crystal & space group & case & method & result & expt. \\
\hline
BaPb$_2$BrF$_5$ & P4/mmm & - & the Bethe-Salpeter equation (on r2SCAN's bands) & lowest singlet exciton binding energy from the Bethe–Salpeter equation 0.343 eV; first bright exciton energy above S$_1$ 0.000 meV; total oscillator strength f$_{tot}$ of the first bright exciton 0.34 per nm³; oscillator strength f of the lowest-energy bright exciton, maximized over light polarization 1.0 per nm³ & - \\
SrTa$_2$N$_4$ & Cmcm & - & r2SCAN & net magnetization 0.00 μ_B/atom & - \\
BiSbI$_4$Cl$_2$ & Cm & - & r2SCAN+D4 & net magnetization 0.00 μ_B/atom & - \\
AgCa$_2$LaS$_4$ & Cmmm & - & HSE06 & calculated E$_{gap}$ 2.83 eV & - \\
Ta$_2$PSe$_2$ & P$\bar{3}$m1 & - & optB86b-vdW & E$_f$ -0.73 eV atom⁻¹ & - \\
Rh$_5$CdZnIn$_{37}$ & P4 & wavelength: 633, thickness: 10 & r2SCAN, from the optical spectrum & free-carrier plasma frequency ω$_p$ 2.92 eV & - \\
CsZnGa$_6$ & R$\bar{3}$m & - & r2SCAN & rms electron velocity at the Fermi level 4.64 10⁵ m/s; intermediate plasma frequency ω$_p$ normalized to the smallest ω$_p$ 1.9 & - \\
L21 Au$_2$HfIn & - & - & r2SCAN & atomic volume 19.1 Å³ per atom & volume 17.28 Å³/atom (diffraction) \\
CsSnBr$_2$Cl & P4/mmm & - & HSE06 & calculated E$_{gap}$ 0.72 eV & CsSnBr2Cl (alloy, Pm-3m): band gap 2.1 eV (diffuse reflectance) \\
Rb2InBrCl2 & I4/mmm & - & optB86b-vdW & atomic volume 35.4 Å³ per atom & - \\
Rb2AgBiF6 & Fm-3m & - & r2SCAN+rVV10 & E$_f$ -2.46 eV atom⁻¹ & - \\
NaBiTi2O6 & R3 & - & HSE06 & calculated E$_{gap}$ 4.05 eV & Bi0.5Na0.5TiO3 (rhombohedral perovskite, R3c): band gap 3.3 eV \\
SrGaSi & P$\bar{6}$m2 & - & r2SCAN & width of the photon-energy interval showing hyperbolic behaviour 0.15 eV; CIELAB chroma 12; L* 67; CIE a* -5; b* component in CIE L*a*b* color space -10; lowest of the three principal plasma energies 3.02 eV & - \\
Bi$_{13}$O$_{20}$ & P23 & NM calculation & r2SCAN+rVV10 & E$_f$ -1.31 eV atom⁻¹ & - \\
SrInCl$_3$ & Cmc2$_1$ & - & r2SCAN+rVV10 & E$_f$ -2.10 eV atom⁻¹ & - \\
CsAgHg$_3$O$_4$ & P$\bar{4}$2$_1$m & - & r2SCAN & atomic volume 21.5 Å³ per atom & - \\
GaSi2As & R3m & - & r2SCAN & high-frequency dielectric constant ε$_∞$ 11.75; lowest optical phonon frequency at Γ 89 cm^-1; highest Γ-point phonon frequency including LO–TO splitting 492 cm^-1; 1/ε$_∞$ − 1/ε_0 0.0053 & - \\
BaH$_{2}$Pt & P4/mmm & - & r2SCAN & net magnetization 0.00 μ_B/atom & - \\
SnNCl & Pmmn & - & r2SCAN & electron density-of-states effective mass 0.28 m_0; m*$_e$ along the lightest axis 0.23 m_0; largest principal value of the conduction-band effective mass tensor 0.40 m_0; interband spacing to the next-higher band at the electron band edge 1.26 eV; density of states effective mass of holes m$_{dh}$ 5.15 m_0; lowest hole effective mass in any crystal direction 0.70 m_0 & - \\
KW$_3$Se$_9$ & P1 & - & r2SCAN+rVV10 & net magnetization 0.00 μ_B/atom & - \\
InBi & P4/nmm & - & r2SCAN & density ρ 8.50 g/cm^3; signed distance to the hull of all other phases (positive above) 59 meV per atom; cohesive energy of the solid 2.37 eV atom⁻¹; DOS at the Fermi level 0.25 per eV per atom & - \\
Zn(NO$_3$)$_2$ & Pa$\bar{3}$ & - & r2SCAN+rVV10 & E$_f$ -0.63 eV atom⁻¹ & formation enthalpy -483.7 kJ/mol (298 K) \\
LiBiSe2 & Fd-3m & - & HSE06 & calculated E$_{gap}$ 2.07 eV & - \\
KSnBr$_3$ & Cmcm & - & r2SCAN+rVV10 & net magnetization 0.00 μ_B/atom & - \\